Computed values

compound  space group  system  functional  result  observed
TaAl3  Cmmm  on the lattice of TaW3  r2SCAN  density of states within about 0.2 eV of the Fermi energy 0.425 states/eV per atom; average v_F 6.950 10⁵ m/s; direction-averaged ω_p 6.421 eV; direction-averaged ρλ 9.685 10⁻¹⁶ Ω m²  -
AgAl3PtRh  No. 99  -  PBEsol  min. optical phonon freq. at Γ (imag. as negative) 63.61 cm-1  -
carbon  No. 227  +2% equibiaxial strain in (001), other strain components zero  PBE+D3(BJ)  strain energy 15.67 meV/atom; mean in-plane stress σ_∥ (positive = tensile) 21.32 GPa  -
beta-BaCu2S2  -  +3% equibiaxial strain in (001), other strain components zero  PBEsol  theoretical smallest valence-to-conduction band gap at the same k-point 0.307 eV  unstrained BaCu2S2 (α, Pnma): band gap 2.3 eV
ordered RbI0.5Br0.5  No. 123  -  PBE  VRH shear modulus G 5.43 GPa; Young's modulus (Voigt–Reuss–Hill average) 13.86 GPa; ω_max(Γ) of the simulation cell 85.80 cm-1; formation energy referenced to the Fm-3m phases of RbI and RbBr 14.69 meV/atom; isotropic Poisson ratio (VRH) 0.277; v_L (polycrystal) 2.327 km/s  -
lithium scandium oxide  No. 141  -  PBEsol  theoretical band gap E_g 3.9 eV  -
B2 HfOs  -  -  PBEsol  direction-averaged ω_p 4.513 eV; direction-averaged ρλ 22.39 10⁻¹⁶ Ω m²; isotropic Poisson ratio (VRH) 0.279; v_L (polycrystal) 4.705 km/s; aggregate shear-wave velocity V_S 2.607 km/s; Θ_D (elastic) 337.8 K  -
antifluorite dirubidium sulfide  No. 225  2 GPa  PBEsol  a-axis lattice constant 7.439 Å; mass per unit volume 3.275 g/cc; average nearest-neighbor distance 3.221 Å; d_min(S–first shell) 3.221 Å; maximum distance from S to its first-shell neighbors 3.221 Å; volume change -8.808 %  Rb2S (Fm-3m) at ambient pressure: a = 7.65 Å, density 2912 kg/m³ (298 K)